| Compound | Symmetry | Method | Total magnetic moment per atom [μ_B/atom] | lab value |
|---|---|---|---|---|
| Zr₂AmLaO₇ | Imma, No. 74 | r2SCAN meta-GGA | 0.55 | - |
| VRh5Pt6 | Immm | r2SCAN meta-GGA | 0.05 | - |
| Sc3Mg2Co | Cmmm | r2SCAN meta-GGA | 0.00 | - |
| ScCuEuTe₃ | Cmcm, No. 63 | r²SCAN+rVV10 | 1.17 | - |
| NpCs₂Br₂Cl₄ | I4/mmm, No. 139 | r²SCAN+U | 0.00 | - |
| Pd₇Ru | Fm3̄m, No. 225 | r2SCAN meta-GGA | 0.00 | - |
| MoLi₅O₅ | C2/m, No. 12 | r²SCAN+U | 0.00 | - |
| Rb2Pu3O8(TeO3)2 | P-1 | r²SCAN+U | 0.29 | - |
| La5Sb2Te2 | Cmce | r²SCAN+rVV10 | 0.11 | - |
| ScCoSr₂AsO₃ | P4/nmm, No. 129 | r2SCAN meta-GGA | 0.07 | - |
| AgZnFeF6 | P-31c | r²SCAN+U | 0.00 | - |
| CuRh₂Ni | I4̄m2, No. 119 | r2SCAN meta-GGA | 0.00 | - |
| VMn₂NaF₈ | Cmmm, No. 65 | r²SCAN+U | 0.00 | - |
| CoMn₂Cr | P4/mmm, No. 123 | r2SCAN meta-GGA | 1.25 | - |
| InAgBa₄ | C2/c, No. 15 | r2SCAN meta-GGA | 0.01 | - |
| Pt₅Pd₂V | Pbam, No. 55 | r2SCAN meta-GGA | 0.09 | - |
| Ba3PdTe2O9 | P-3m1 | r2SCAN meta-GGA | 0.00 | - |
| SnNi₁₄Sb | P4/mmm, No. 123 | r2SCAN meta-GGA | 0.00 | - |
| V₅Li₄O₁₀ | P1, No. 1 | r²SCAN+U | 0.00 | - |
| CoMnB₂ | P2₁/m, No. 11 | r2SCAN meta-GGA | 0.00 | Co0.5Mn0.5B (alloy, Pnma): saturation moment per atom = 0.4245 μB (VSM) |
| Sn₃Sc₄La₂O₂ | I4/mmm, No. 139 | r2SCAN meta-GGA | 0.14 | - |
| cobalt dioxide (CoO₂) | Cm, No. 8 | r²SCAN+U+rVV10 | 0.00 | - |
| Mn₈Ca₅O₁₃ | R3m, No. 160 | r²SCAN+U | 0.00 | - |
| Ni₉Zr₂Ca | R3̄m, No. 166 | r2SCAN meta-GGA | 0.13 | - |
| IrCeSb | Pnma, No. 62 | r2SCAN meta-GGA | 0.00 | - |
| CeAgCs₂Cl₆ | Fm3̄m, No. 225 | r²SCAN+U | 0.10 | - |
| C₄H₁₂FeN₁₀S₄ | P1̄, No. 2 | r²SCAN+rVV10 | 0.00 | - |
| MgMn2WO6 | P21/c | r²SCAN+U | 0.00 | - |
| Mn₂CoKBr₈ | P2/m, No. 10 | r²SCAN+U+rVV10 | 0.50 | - |
| PbAgLi₂Cl₆ | C2/c, No. 15 | r²SCAN+rVV10 | 0.00 | - |
| NiCaF₅ | P2₁/c, No. 14 | r²SCAN+U | 0.00 | - |
| ordered Hf₀.₅Zr₁.₅C | P3̄m1, No. 164 | r2SCAN meta-GGA | 0.00 | - |